{"compound": "C24H18NPS", "space_group": "P-1", "method": "DFT-LDA", "hole eff. mass (directional harmonic avg.) [m_e]": 4.029}
{"compound": "NiSc₃", "space_group": "Cmcm", "system": "-3% biaxial strain parallel to (001)", "method": "MACE-MPA-0 (machine-learned potential)", "V/N [Å^3/atom]": 20.1}
{"compound": "Mo₅Ti₃", "space_group": "Imm2", "method": "PET-OMAD-S (machine-learned potential)", "V/N [Å^3/atom]": 15.3}
{"compound": "Mg₃CdS₃Te", "space_group": "R3m", "method": "N12", "V/N [Å^3/atom]": 24.9}
{"compound": "Pt₈Co₂Mn", "space_group": "C2/m", "method": "DFT (PBEsol)", "magnetic moment per atom [Bohr magnetons per atom]": 0.85}
{"compound": "CdAs₂", "space_group": "I4₁22", "system": "+0.8% biaxial strain parallel to (100)", "method": "PET-OMAD-S (machine-learned potential)", "V/N [Å^3/atom]": 24.9}
{"compound": "Cu₂SiSe₃", "space_group": "Cc", "system": "+2.25% biaxial strain parallel to (010)", "method": "AM05", "computed Eg [eV]": 0.32}
{"compound": "Sr3V2O8", "space_group": "C2/m", "method": "HSE06+BSE", "lowest direct exciton binding energy [eV]": 1.966, "photon energy of the first optically allowed exciton resonance [eV]": 3.653, "refractive index n at 589 nm with electron-hole interaction": 1.995}
{"compound": "TiTa₂SiC₄", "space_group": "P3m1", "method": "MACE-MPA-0 (machine-learned potential)", "V/N [Å^3/atom]": 12.8}
{"compound": "Ir3Ge4", "space_group": "R-3m", "method": "r2SCAN meta-GGA", "density of states within about 0.2 eV of the Fermi energy [states/eV per atom]": 0.326}
{"compound": "graphite (C)", "space_group": "P6₃/mmc", "system": "+4.5% shear, axes [112̄0] and [0001]", "lab value": "unstrained C (graphite, P63/mmc): band gap = 0.0 eV (0 K)", "method": "rVV10", "computed Eg [eV]": 0.00}
{"compound": "NbGe₂", "space_group": "I4/mmm", "system": "-0.75% biaxial strain parallel to (001)", "method": "r2SCAN meta-GGA", "V/N [Å^3/atom]": 16.1}
{"compound": "Zr₂Ti₂S₇Se", "space_group": "P3m1", "system": "fixed Hf₂Zr₂S₇Se cell", "method": "r2SCAN+D3(BJ)", "strong-absorption edge at α = 10 × 10⁴ cm⁻¹ [eV]": 1.546, "reflectivity at 589 nm [%]": 40.04, "589 nm refractive index": 3.857, "imaginary refractive index (589 nm)": 1.462, "193 nm refractive index": 1.657, "imaginary refractive index (193 nm)": 1.785}
{"compound": "V₃B₂", "space_group": "P4/mbm", "system": "+0.8% biaxial strain parallel to (001)", "lab value": "unstrained V3B2 (P4/mbm): volume = 10.02 Å³/atom (diffraction)", "method": "vdW-DF3-opt2", "V/N [Å^3/atom]": 9.8}
{"compound": "BaMgIn3", "space_group": "I-4m2", "system": "+0.75% uniaxial strain along [100]", "method": "r2SCAN meta-GGA", "c-axis length [Å]": 12.57, "ρ_calc [g/cm³]": 5.681, "avg. NN distance rNN [Å]": 3.076, "minimum first-shell distance around In [Å]": 2.872, "d_max from In to its first coordination shell [Å]": 2.973}
{"compound": "Hf₃SrBa₂O₉", "space_group": "P4/mmm", "system": "at p = 6 GPa", "method": "r2SCAN meta-GGA", "ΔV/V [%]": -3.110}
{"compound": "ZrSe3", "space_group": "P21/m", "lab value": "optical gap = 1.25 eV (ZrSe3 type)", "method": "HSE12s", "computed Eg [eV]": 1.13}
{"compound": "WCo₂Ge₃", "space_group": "P4̄m2", "system": "fixed Co₂WSi₃ cell", "method": "SCAN+rVV10", "density of states within about 0.2 eV of the Fermi energy [states/eV per atom]": 0.108}
{"compound": "Cu3TaS3Te", "space_group": "R3m", "system": "+1% uniaxial strain along [1-100]", "method": "HSE06 hybrid DFT", "remark": "doubtful", "conduction-band effective mass [m_e]": 1.08}
{"compound": "AgRh₂Ge", "space_group": "Pm3̄m", "method": "WC", "density of states within about 0.4 eV of the Fermi energy [states/eV per atom]": 0.574}
{"compound": "C12H9NOS2", "space_group": "P21/c", "method": "DFT-LDA", "remark": "doubtful", "conduction-band effective mass [m_e]": 3.82}
{"compound": "2H-YCuO2", "space_group": "P63/mmc", "method": "DFT (PBEsol)", "remark": "doubtful: two programs disagree under PBEsol", "imaginary refractive index (193 nm)": 0.738}
{"compound": "Zr₂Ti₂O", "space_group": "P4/mmm", "system": "+1.6% biaxial strain parallel to (110)", "method": "DFT (PBEsol)", "V/N [Å^3/atom]": 16.5}
{"compound": "Cs2MnFeC6N6", "space_group": "Fm-3m", "method": "HSE06 hybrid DFT", "computed Eg [eV]": 4.85}
{"compound": "AlPt₂", "space_group": "Pnma", "method": "rSCAN", "density of states within about 0.4 eV of the Fermi energy [states/eV per atom]": 0.346}
{"compound": "Ca2Rh3Pt", "space_group": "R-3m", "method": "r2SCAN-L", "formation enthalpy [eV per atom]": -0.61}
{"compound": "Zn₃Mg₃S₄Se₂", "space_group": "P3m1", "method": "r2SCAN0", "computed Eg [eV]": 4.20}
{"compound": "Be₄CsP₃", "space_group": "P4/mmm", "method": "MACE-MPA-0 (machine-learned potential)", "B0 [GPa]": 59}
{"compound": "BiLa₄Te₃", "space_group": "Cmmm", "method": "MN15-L", "density of states within about 0.2 eV of the Fermi energy [states/eV per atom]": 0.536}
{"compound": "Ni₄CoHf", "space_group": "F4̄3m", "method": "PET-OMat-S (machine-learned potential)", "remark": "without LO-TO splitting", "top zone-centre optical mode [cm^-1]": 404}
{"compound": "Ta₃Ba₄LiO₁₂", "space_group": "Im3̄m", "method": "DD-r2SCANH", "computed Eg [eV]": 5.13}
{"compound": "cubic SrMoO3", "space_group": "Pm-3m", "method": "AM05", "density of states within about 0.2 eV of the Fermi energy [states/eV per atom]": 0.355}